When a two-dimensional crystal of ordered W0.5Mo0.5Te2 (No. 59) (1 layer) is calculated with PBE, the calculated E_gap is 1.02 eV.
When C11b WSi2 is calculated with revPBE, the N(E) within ~0.2 eV of E_F is 0.083 states/eV per atom.
Experimentally, Ag (Fm-3m) has a mean surface energy of 1.14 J/m² (crystal-vapor). When the (001) face of Ag (6.1 Å film) is calculated with PBE (remark: doubtful: it includes the strain energy of another functional's geometry), the γ_surf is 0.81 J/m^2.
When the point defect v_Nb^{×} in Nb2CSn MAX phase (32-atom cell, from the pure elements) is calculated with PBEsol, the formation energy E_f is 3.12 eV.
We ran LDA on the (110) face of Cr3Te (No. 225) (6.3 Å film) (remark: doubtful) and found that its WF is 4.72 eV.
We ran LDA on a two-dimensional crystal of Ta3CrSe8 and found that its lattice parameter a is 3.393 Å, its unit-cell parameter b is 11.60 Å and its separation of the outermost nuclei along the surface normal is 3.354 Å.
When the (10-10) surface of wurtzite MgTe (P63mc) (8.0 Å film) is calculated with WC (remark: doubtful: it includes the strain energy of another functional's geometry), the γ_surf is 0.31 J/m^2.
When PtCuAl2 (No. 4) is calculated with PBEsol, the N(E) within ~0.2 eV of E_F is 0.260 states/eV per atom.
We ran LDA on KIn2Ga2 (No. 139) and found that its N(E) within ~0.2 eV of E_F is 0.275 states/eV per atom.
When a (111)-oriented film of AuGa2 (about 14 Å thick, with Sb for the outermost Ga) is calculated with PBEsol, the WF is 4.32 eV.
When a two-dimensional crystal of ordered ZnSnSe1.5Te1.5 (No. 8) (1 layer) is calculated with PBE+D3(BJ) (remark: doubtful), the WF is 4.72 eV.
When the (001) face of ordered Sc0.5Ga0.5N (No. 227) (10.9 Å film) is calculated with PBEsol, the CBM depth below vacuum is 3.02 eV.
In the lab, As2Se3 (P21/c) shows a volume of 25.62 Å³/atom (diffraction). We ran PBE+D3(BJ) on As2Se3 (No. 14) and found that its mean atomic volume is 23.9 Å³/atom.
We ran HSE06@PBE on the point defect S_Se in a sheet of GeSe (1 in 18) and found that its ionization potential is 4.81 eV.
We ran rSCAN on the point defect B_N (site 2 of 2) in Hf5C2N3 (No. 12) (1 in 9) (remark: doubtful: it includes the strain energy of another functional's geometry) and found that its substitution energy is 2.73 eV.
Experiment gives BaRu2As2 (I4/mmm) a = 4.152, c = 12.25 Å (ThCr2Si2-type tetragonal, 300 K, powder XRD). When ThCr2Si2-type BaRu2As2 (I4/mmm) is calculated with PBE, the lattice parameter a is 4.195 Å, the c is 12.33 Å, the mass density is 7.489 g/cm3, the mean NN distance is 2.648 Å and the shortest interatomic distance d_min is 2.437 Å.
When a neutral H interstitial in Ti3WCN (Imm2) (30-atom cell, from the pure elements) is calculated with PBE, the formation energy E_f is -0.46 eV.
When a two-dimensional crystal of 1T-PtSSe (2 layers) is calculated with PBEsol (remark: doubtful), the CBM depth below vacuum is 5.35 eV.
When the (001) surface of B20 NiSi (P213) (11.2 Å film) is calculated with PET-OMat-S (machine-learned potential), the γ_surf is 0.83 J/m^2.
We ran PBE+D3(BJ) on the (100) face of ordered InP0.6As0.4 (No. 119) (6.3 Å film) and found that its ionization potential is 5.10 eV.
When HfZrNbN3 (No. 107) is calculated with PET-OMat-S (machine-learned potential), the mean atomic volume is 11.7 Å³/atom.
We ran PBEsol on the (110) face of SnSi2 (No. 139) (9.4 Å film) and found that its WF is 4.34 eV.
We ran PBE+D3(BJ) on the point defect S_Se^{×} (site 4 of 5) in Ti2ZrSSe5 (No. 156) (36-atom cell) and found that its average outward relaxation of the first-neighbor shell around the defect is -0.041 Å and its largest displacement of a host atom is 0.041 Å.
We ran PBEsol on the (110) face of CoAuAgGa (No. 99) (6.1 Å film) and found that its N(E) within ~0.2 eV of E_F is 0.730 states/eV per atom.
We ran PBEsol on the (11-20) face of ordered Hg0.5Zn0.5S0.5Se0.5 (No. 156) (8.0 Å film) and found that its CBM depth below vacuum is 4.36 eV.
When the (10-10) face of HfTa2C3 (No. 164) (8.3 Å film) is calculated with revPBE, the N(E) within ~0.2 eV of E_F is 0.342 states/eV per atom.
We ran PBEsol on the point defect Ge_Se^{×} (next to 3 Ge and 3 Se) in GeSb2Se4 (No. 166) (28-atom cell) and found that its average outward relaxation of the first-neighbor shell around the defect is -0.112 Å and its largest displacement of a host atom is 0.280 Å.
We ran LAK on a sheet of W2MoS5Se (Cm) (2 layers) and found that its calculated direct band gap is 1.765 eV.
Experimentally, bulk HfO2 (phase not stated) has a smallest direct gap of 5.9 eV. When the (100) face of t-HfO2 (16.2 Å film) is calculated with PBE, the calculated direct band gap is 3.765 eV.
We ran LDA+U on the point defect v_O^{×} in PdCu2O4 (No. 15) (28-atom cell) and found that its calculated energy separation between the highest filled and lowest empty states is 0.000 eV.
We ran PET-OMAD-S (machine-learned potential) on the (110) face of KInS2 (No. 122) (10.1 Å film) and found that its γ_surf is 0.37 J/m^2.
When the point defect Nb_Ti (site 2 of 2) in ordered Hf0.25Ti0.75O2 (No. 115) (16.7% Nb) is calculated with PBE (remark: doubtful), the total spin moment m_s of the cell is 0.249 μ_B and the largest atomic spin magnetic moment is 0.061 μ_B.